Computed values

- Al2PAs (P3m1), neutral missing Al atom (next to 3 As and 1 P), 36-atom supercell, referenced to the pure elements: PBE+D4 (remark: doubtful: it includes the strain energy of another functional's geometry) energy of formation 4.26 eV
- TaNbTe8 (P422), (100) surface plane, 19.4 Å thick layer: DFT (PBEsol) mean nearest-neighbour (NN) spacing 2.865 Å, film thickness measured between the outermost atomic centers 17.21 Å, minimum nearest-neighbour distance 2.842 Å
- Nb3MoN4 (Pmm2), Sb-for-Nb substitution (site 3 of 3), Sb doping level: 8.33%: DFT (PBE) D(E) averaged from about 0.4 eV below to about 0.4 eV above E_F 0.283 states/eV per atom
- CoGe2 (P-3m1), (10-10) surface, 7.9 Å film: DFT (PBE) D(E) averaged from about 0.2 eV below to about 0.2 eV above E_F 0.707 states/eV per atom, spin polarization P close to the Fermi level -27.99 %
- Mg3ZnSi4O12 (C2): PBE+D3(BJ) (remark: doubtful: it includes the strain energy of another functional's geometry) E_f -2.53 eV atom⁻¹
- HfZr3TiN5 (R3m): r2SCAN meta-GGA D(E) averaged from about 0.4 eV below to about 0.4 eV above E_F 0.332 states/eV per atom
- Hf2Mo2Se5Te3 (P3m1), I-for-Se substitution (site 1 of 5), I doping level: 6.67%: vdW-DF-C09 D(E) averaged from about 0.4 eV below to about 0.4 eV above E_F 0.491 states/eV per atom
- MnZnTe2, (10-10) film, thickness of about 11 Å, with substitution of the outermost Te by S: DFT (PBE) mean nearest-neighbour (NN) spacing 2.561 Å, distance between the outermost atomic planes 9.013 Å, shortest interatomic distance between a substituted site and the remainder of the film 2.271 Å
- Ag2Ni3Sn2 (C2/m), (001) surface plane, 5.1 Å thick layer: r2SCAN meta-GGA D(E) averaged from about 0.2 eV below to about 0.2 eV above E_F 0.863 states/eV per atom
- Hg2ZnCdTe4 (I-42m): PET-OMat-S (machine-learned potential) polycrystalline shear wave velocity 1.529 km s⁻¹, Debye temperature from elastic wave velocities 155.9 K
- In, (111) film, thickness of about 8 Å, with substitution of the outermost In by Ti: DFT (PBE) spin polarization P close to the Fermi level 50.06 %, maximum local spin moment 1.448 Bohr magnetons
- rhombohedral BN, sheet, 2-layer: rev-vdW-DF2 cleavage energy 0.38 J/m2
- Li4Zn4As3P (P-43m), Ga-for-Zn substitution, Ga doping level: 25%: DFT (PBE) (remark: doubtful) lattice volume change on a per-atom basis 4.110 %
- Ga3AlAs2Bi2 (Cm), (010) surface plane, 10.8 Å thick layer: PBE+D3 (remark: doubtful: it includes the strain energy of another functional's geometry) surface energy γ 0.55 J/m2
- BiTeCl (P63mc), ε_biaxial = -1%, strain plane (0001) in the ordered-cell basis: PBE+D3(BJ) unit-cell edge length a 4.202 Å, cell length c 12.59 Å [measured: BiTeCl (hexagonal layered low-pressure phase, P63mc): a = 4.245, c = 12.399 Å (single crystal, single-crystal XRD)]
- Ga2NAs (P3m1): DFT (PBEsol) unit-cell edge length a 3.572 Å, cell length c 6.028 Å